Simulation summary

Al3 As5 B2 (Imm2, #44)
functional: PET-OMat-S (machine-learned potential)
lowest optical phonon at the zone centre (negative if imaginary): 69.55 cm⁻¹
mean lattice thermal conductivity at 300 K: 35.55 W/(m K)
mean lattice thermal conductivity at 300 K with a single isotope of each element: 35.74 W/(m K)

C2 N2 Ta1 Ti3 (P3m1, #156)
functional: DFT (PBEsol)
remark: without LO-TO splitting
highest zone-center phonon: 649 cm-1

Mo1 Si1 V1 (P4/nmm, #129)
functional: DFT (PBEsol)
density of states within about 0.2 eV of the Fermi level: 0.667 states/eV per atom
Drude plasma energy (mean over directions): 3.705 eV
Drude plasma energy (in the basal plane): 4.190 eV
Drude plasma energy (along c): 2.464 eV
resistivity times mean free path, ρλ (mean over directions): 13.31 10⁻¹⁶ Ω m²
resistivity times mean free path, ρλ (in the basal plane): 10.59 10⁻¹⁶ Ω m²

Ir1 Ni3 (Pm-3m, #221)
functional: r2SCAN meta-GGA
volume: 11.4 Å³/atom

2H-tungsten disulfide, under +4.5% shear between [0001] and [1-100]
functional: optB88-vdW
remark: without LO-TO splitting
highest zone-center phonon: 431 cm-1
experimental value: unstrained WS2 (P63/mmc): highest zone-centre phonon 438.3 cm⁻¹ (powder, 300 K, infrared reflectance)

HfRuCoGa (F-43m)
functional: PET-OMat-S (machine-learned potential)
lowest optical phonon at the zone centre (negative if imaginary): 173.5 cm⁻¹

Ga1 Ni1 P1 (F-43m, #216)
functional: MS2
density of states within about 0.2 eV of the Fermi level: 0.286 states/eV per atom
mean Fermi velocity: 5.898 10⁵ m/s

ReMo3Se8 (P-6m2)
functional: rVV10
bulk modulus: 45 GPa